DFT results

Experimentally, AsBa2 (I4/mmm) has a volume of 38.07 Å³/atom (diffraction). At the r²SCAN+rVV10 level, AsBa2 (space group Cmce) shows a volume per atom of 51.5 Å3/atom.
At the r²SCAN + spin-orbit coupling level, InMn2O6Sc (space group R3) shows a MCA constant of 0.037 MJ/m³ and a magnetic anisotropy energy (MAE) of 0.013 meV per magnetic atom.
According to r²SCAN+rVV10, CdI2-type SiS2 (space group P-3m1) has a root mean square atomic displacement (Si, ∥ c, 298 K) of 0.109 Å, a r.m.s. amplitude of thermal vibration of Si transverse to the c-axis at T = 298 K of 0.070 Å, a root mean square atomic displacement (S, ∥ c, 298 K) of 0.100 Å and a r.m.s. amplitude of thermal vibration of S transverse to the c-axis at T = 298 K of 0.076 Å.
At the r2SCAN level, Ga2IrPtSr (space group P4/nmm) shows a principal component of the electric field gradient at the iridium site of 25.3 ×10²¹ V/m² and an asymmetry parameter of the electric field gradient at Ir of 0.00.